formula, space group, theory, remark, heat of formation [eV/atom], lab value
Hf2ZrSnSe4S4, "C2/m, no. 12", vdW-DF, doubtful: it includes the strain energy of another functional's geometry, -1.2, -
HfNi3, Pm-3m, DFT-PBEsol, -, -0.5, HfNi3 (P63/mmc): formation enthalpy = -200 kJ/mol
RaB2H6, "R3m, no. 160", DFT (r2SCAN), -, -0.4, -
BeZnS2, "I-42d, no. 122", DFT (r2SCAN), -, -1.1, -
LiCu2SbS4, "I-42m, no. 121", r2SCAN-L, doubtful: it includes the strain energy of another functional's geometry, -0.5, -
Ti3TaN, Pm-3m, SG4, -, -0.8, -
calcium hafnium oxide, "C2/m, no. 12", SevenNet-0+D3(BJ) (machine-learned potential), -, -3.4, CaHfO3 (Pnma): formation enthalpy = -433 kcal/mol (298 K)
CuCNSe, "P63mc, no. 186", PET-OMat-S (machine-learned potential), -, 0.2, -
ZrSe2Br2, "C2/m, no. 12", r2SCAN+rVV10, doubtful: it includes the strain energy of another functional's geometry, -1.4, -
Sc3Ni2Zn, "P4/mmm, no. 123", DFT-PBEsol, -, -0.5, -
WOI4, "I4/m, no. 87", r2SCAN+rVV10, -, -0.9, -
AgCu, P63/mmc, SCAN, -, 0.4, -
PbAg2Se2, "I4/mmm, no. 139", DFT (LDA), -, -0.2, -
MgZn2SSe2, "Cm, no. 8", WC, doubtful: it includes the strain energy of another functional's geometry, -0.9, -
TaNb5C3, "Cm, no. 8", mBEEF, -, -0.5, -
La2CdCuSi2, "P-6m2, no. 187", hybrid DFT (HSE06), -, -0.6, -
PbSnSSe, "Pmm2, no. 25", DFT (r2SCAN), -, -0.5, -
V3S2, I4/mmm, BEEF-vdW, -, -0.7, -
Ba2Al3InO8, "P3, no. 143", DFT (r2SCAN), -, -3.0, -
RuNiRh, I4mm, DFT-PBEsol, -, 0.1, -
Ru5Ir, "P-62m, no. 189", DFT-PBEsol, -, 0.0, -
In3SbTe2, I4/mmm, r2SCAN-L, -, -0.3, -
SrMg2PtPb, "I4mm, no. 107", DFT (r2SCAN), -, -0.6, -
InSnBi, "F-43m, no. 216", PBEsol+D3(BJ), -, 0.1, -